Calculated properties

According to r²SCAN+rVV10, Mg replacing Ni (Mg<sub>Ni</sub>) in CaNNi [P4<sub>2</sub>/mmc, tetragonal] (1 in 8) has an electronic density of states near the Fermi level (within about 0.4 eV) of 0.373 states/eV per atom, a degree of spin polarisation around E<sub>F</sub> of -21.29 % and a largest on-site spin moment of 0.675 Bohr magnetons.
According to PBEsol+D3, HgMg<sub>2</sub>Se<sub>5</sub>Zn<sub>2</sub> [I-4m2, tetragonal] (remark: doubtful: it includes the strain energy of another functional's geometry) has an E<sub>f</sub> of -0.7 eV per atom.
At the r²SCAN+SOC level, the (11-20) surface of Bi2AsS [R-3m] (6.0 Å film) (remark: doubtful: it includes the strain energy of another functional's geometry) shows a surface energy γ of 0.5 J/m^2.
According to r2SCAN, Nb<sub>5</sub>PdRu<sub>6</sub> [Immm, orthorhombic] has an electronic density of states near the Fermi level (within about 0.4 eV) of 0.704 states/eV per atom.
At the PET-OMat-S (machine-learned potential) level, a neutral Te interstitial in HgZn5S3Te3 [P3m1] (36-atom cell, from the pure elements) shows a ΔE<sub>f</sub> of 1.5 eV.
At the HSE06 level, Sn replacing Pb (Sn<sub>Pb</sub>) in PbS [P6<sub>3</sub>/mmc, hexagonal] (1 in 18) shows a calculated largest energy gap near the Fermi level of 0.252 eV and a calculated HOMO-LUMO gap of 0.252 eV. Measurements on undoped PbS (phase not stated) find a band gap of 0.41 eV (bulk crystal).
At the HSE06@PBE level, the (100) surface of Zn3SSeTe [Imm2] (6.1 Å film) shows an EA of 3.4 eV.
At the MACE-MPA-0 (machine-learned potential) level, the AlAs<sub>3</sub>In<sub>2</sub>(1 1 0) surface [Cmc2<sub>1</sub>, orthorhombic] (12.4 Å film) shows a surface energy γ of 0.5 J/m^2.
At the PBEsol+DMFT level, CaMn2C2 [Fddd] shows a maximum long-time d-shell magnetic moment in the paramagnetic phase of 0.670 Bohr magnetons, a largest instantaneous d-shell moment m<sub>inst</sub> of 1.971 Bohr magnetons and a quasiparticle mass enhancement of 1.764.
According to r2SCAN, Fe replacing Li (Fe<sub>Li</sub>) in antifluorite Li<sub>2</sub>O (1 in 32) has a substitution energy of 4.4 eV.
At the PBEsol level, the Au<sub>4</sub>Mg<sub>3</sub>Y<sub>2</sub>(0001) surface [P-3m1, trigonal] (9.5 Å film) shows a surface energy γ of 0.8 J/m^2.
At the r2SCAN level, the (010) surface of Ca2YAu3 [Cmmm] (15.2 Å film) shows an electronic density of states near the Fermi level (within about 0.2 eV) of 0.644 states/eV per atom.
At the r2SCAN level, the AgMgSrZn(11-20) surface [R3m, rhombohedral] (9.3 Å film) shows an electronic density of states near the Fermi level (within about 0.2 eV) of 0.728 states/eV per atom.
At the r²SCAN+SOC level, Au replacing Pt (Au<sub>Pt</sub>) in PtSr<sub>3</sub> [P312, trigonal] (1 in 6) shows an electronic density of states near the Fermi level (within about 0.4 eV) of 0.656 states/eV per atom.
At the HSE06 level, the (001) surface of ZrTiN2 [I41/amd] (8.8 Å film) shows a calculated energy band gap of 0.0 eV.
At the r2SCAN level, Cs2Al2P2S [C2/m] shows a calculated minimum direct band gap of 2.435 eV.
At the LDA level, a free-standing 2D crystal of Ni<sub>2</sub>SnTe<sub>2</sub> [P6<sub>3</sub>/mmc, hexagonal] (2 layers) shows a calculated energy band gap of 0.0 eV.
According to r2SCAN, neutral Lu on the Na site (Lu<sub>Na</sub>) (site 1 of 2) in Cl<sub>6</sub>LuNa<sub>3</sub> [R-3, rhombohedral] (30-atom cell) has a M<sub>tot</sub> per cell of 2 Bohr magnetons.
At the r2SCAN level, the (010) surface of VPd5 [Cmmm] (22.8 Å film) shows a nearest-neighbor distance averaged over all atoms of 2.695 angstrom, a slab thickness d between the centres of the outermost atoms of 21.20 angstrom and a smallest interatomic separation of 2.660 angstrom.
At the HSE06 level, RhCu2Al3 [P-3m1] shows an electronic density of states near the Fermi level (within about 0.4 eV) of 0.202 states/eV per atom.
According to PET-MAD-S 1.6 (machine-learned potential), a neutral Ta-site vacancy (V<sub>Ta</sub>) in Ru<sub>3</sub>Ta<sub>2</sub> [I4/mmm, tetragonal] (25-atom cell, Ru-rich) has a ΔE<sub>f</sub> of 2.4 eV.
According to r2SCAN, the (100) surface of AuCu5 [Cmmm] (9.2 Å film) (remark: doubtful: the k-mesh, or the interpolation on it, may be too coarse) has an electronic density of states near the Fermi level (within about 0.2 eV) of 0.405 states/eV per atom.
At the r2SCAN level, a neutral Mg-on-La antisite in MgLaRh4 [F-43m] (24-atom cell) shows an average outward displacement of the defect's nearest neighbors of -0.114 angstrom and a largest host-atom relaxation distance of 0.206 angstrom.
According to PBEsol, the AuCuGa<sub>2</sub>La(1 1 0) surface [P4/nmm, tetragonal] (4.3 Å film) has an electronic density of states near the Fermi level (within about 0.2 eV) of 0.785 states/eV per atom.
According to PET-OMat-S (machine-learned potential), a neutral Sn-site vacancy (V<sub>Sn</sub>) in PbS<sub>2</sub>Sn [R-3m, rhombohedral] (32-atom cell, from the pure elements) has a ΔE<sub>f</sub> of 1.0 eV.
At the r²SCAN+SOC level, the GaGeNb<sub>4</sub>(1 0 1) surface [P4/mcc, tetragonal] (8.0 Å film) (remark: doubtful: it includes the strain energy of another functional's geometry) shows a surface energy γ of 2.2 J/m^2.
According to rVV10, Ca2MgPAs [Cmc21] has a calculated energy band gap of 1.3 eV.
According to vdW-DF-C09, IrNb<sub>2</sub>Si<sub>2</sub> [C2/m, monoclinic] has an electronic density of states near the Fermi level (within about 0.4 eV) of 0.483 states/eV per atom.
At the r2SCAN level, the Li<sub>8</sub>Pb<sub>3</sub>(1 1 0) surface [C2/m, monoclinic] (8.1 Å film) shows a nearest-neighbor distance averaged over all atoms of 2.772 angstrom, a slab thickness d between the centres of the outermost atoms of 6.872 angstrom and a smallest interatomic separation of 2.397 angstrom.
At the mBEEF level, Ge<sub>2</sub>Zr [P2<sub>1</sub>/m, monoclinic] shows a volume of 18 Å³ per atom. Experimentally, Ge2Zr (Cmcm) has a volume of 17.78 Å³/atom (diffraction).
At the r2SCAN level, the CuLaS<sub>2</sub>(1 0 0) surface [Pnma, orthorhombic] (21.5 Å film) shows an EA of 3.2 eV.
At the PBEsol level, Mo<sub>3</sub>Nb<sub>2</sub>Ta [P4/mmm, tetragonal] (remark: without LO-TO splitting) shows a highest Γ-point phonon frequency of 256 cm⁻¹.